DFT results

PBEsol gives Ti2CGe MAX phase in P63/mmc (remark: doubtful) an electronic density of states near the Fermi level (within about 0.2 eV) of 0.392 states/eV per atom.
optB86b-vdW predicts that rhombohedral Au3Ni3Sn2 in No. 166 has an electronic density of states near the Fermi level (within about 0.2 eV) of 0.456 states/eV per atom.
r²SCAN gives tetragonal Ca2O5Sn2Te in No. 97 (P = 2 GPa) a lattice parameter along the a axis of 5.680 angstrom, a c-axis lattice parameter of 9.546 angstrom, a crystal density of 5.664 g/cm^3, an average nearest-neighbor distance of 2.298 angstrom and an average distance from the Ca site to its 8 nearest neighbors of 2.813 angstrom.
PBE predicts that orthorhombic Hf3NbO8 in No. 21 has an electronic density of states near the Fermi level (within about 0.4 eV) of 0.329 states/eV per atom.
PBE predicts that B31 nickel monosilicide (under biaxial strain of +3% in the (001) plane) (remark: doubtful) has a strain energy of 19.62 meV/atom.
PBE+D3(BJ) gives monoclinic AsF6Sb in No. 6 (strained +1.8% in shear between [100] and [010]) an electron effective mass m* of 1.60 m_0.
CHGNet 0.3.0 (machine-learned potential) predicts that orthorhombic GeN4Si2 in No. 74 (+1.2% uniaxial strain parallel to [100]) has a strain energy of 1.250 meV/atom and a uniaxial stress (+ tensile, − compressive) of 3.830 GPa.
PBE+U predicts that Ba2SbVO6 in I4/mmm has a calculated gap between occupied and unoccupied bands at the sampled k-points (may overestimate the band gap, reported as 0 below 0.1 eV) of 1.39 eV.
PBE predicts that rhombohedral Al2MgO6Zr in No. 155 has a lattice parameter along the a axis of 5.147 angstrom, a c-axis lattice parameter of 12.65 angstrom, a crystal density of 4.558 g/cm^3 and an average nearest-neighbor distance of 1.924 angstrom.
PBE gives hexagonal barium vanadium sulfide (BaVS3) in No. 194 (lattice fixed to that of BaZrS3) an average nearest-neighbor distance of 2.640 angstrom and an average distance from the V site to its 6 nearest neighbors of 2.435 angstrom.
SevenNet-0 (machine-learned potential) gives rhombohedral AlGa2O6Sc in No. 146 a B0 of 195 GPa.
PBE gives cubic SrTiO3 in Pm-3m (+0.5% biaxial strain in the (001) plane) a crystal density of 4.943 g/cm^3, an average nearest-neighbor distance of 2.136 angstrom, a shortest O–neighbor distance in the first coordination shell of 1.965 angstrom, a maximum distance from O to its first-shell neighbors of 1.980 angstrom and an out-of-plane strain ε⊥ for the (001) orientation of -0.307 %. As measured, unstrained SrTiO3 (cubic perovskite, Pm-3m) has a density of 5.118 g/cm³ (ceramic, X-ray (theoretical) density from measured unit cell volume, X-ray diffraction).
PET-OMat-S (machine-learned potential) gives a two-dimensional crystal of ordered W0.5Mo0.5Se2 (uniaxial ε = +1.6% along the shortest lattice translation) a lowest optical phonon frequency at Γ (imaginary shown as negative) of 99.47 cm^-1.
PBE predicts that rhombohedral CPbSiSn in No. 160 (lattice fixed to that of GeSiCSn) has a calculated bandgap of 0.00 eV.
PBE predicts that tetragonal BaGeMn in No. 129 has an electronic density of states near the Fermi level (within about 0.2 eV) of 0.509 states/eV per atom and a highest spin moment of any atom of 3.412 μB. In the lab, it shows an ordered moment of 3.7 μB (for Mn, by neutron diffraction).
PBE gives trigonal CCr2Mo4N in No. 164 (lattice fixed to that of Ti4Cr2CN) (remark: doubtful) a calculated bandgap of 0.00 eV.
PET-OMat-S (machine-learned potential) predicts that tetragonal CsHf2O6Y in No. 123 has an average volume per atom of 14.1 Å^3/atom.
PBE+D3(BJ) gives monoclinic S8Sn3V in No. 10 (+1.5% strain along the [100] axis, no transverse cell relaxation) a net spin moment of 0.06 μB/atom.
HSE06@PBE gives rhombohedral MoSTe in No. 160 (+2% uniaxial strain parallel to [1-100]) a calculated minimum vertical band gap of 1.771 eV.
PBE gives orthorhombic ordered Sn0.5Ge0.5 in No. 44 (under biaxial strain of +0.5% in the (001) plane) an electronic density of states near the Fermi level (within about 0.2 eV) of 0.058 states/eV per atom, a strain energy of 0.292 meV/atom and a mean in-plane normal stress in the tension-positive convention of 0.387 GPa.
MS2 predicts that rhombohedral manganese sulfide (MnS) in No. 166 has an electron effective mass m* of 0.76 m_0.
PBE gives tetragonal HfO6Sr2Ti in No. 83 (under biaxial strain of -0.75% in the (001) plane) a lattice parameter along the a axis of 5.625 angstrom, a c-axis lattice parameter of 4.105 angstrom, a crystal density of 6.362 g/cm^3, an average nearest-neighbor distance of 2.126 angstrom, a shortest Hf–neighbor distance in the first coordination shell of 2.053 angstrom and a maximum distance from Hf to its first-shell neighbors of 2.066 angstrom.
PBE0 predicts that wurtzite SiGe in P63mc has a calculated bandgap of 1.67 eV. As measured, Si0.5Ge0.5 (alloy, amorphous) has an optical gap of 1.43 eV (film, hydrogenated a-Si,Ge:H, about 50 at.% Ge, magnetron sputtered, Tauc plot).
PBEsol gives LaYO3 in P3m1 (at 10 GPa) an average volume per atom of 13.7 Å^3/atom.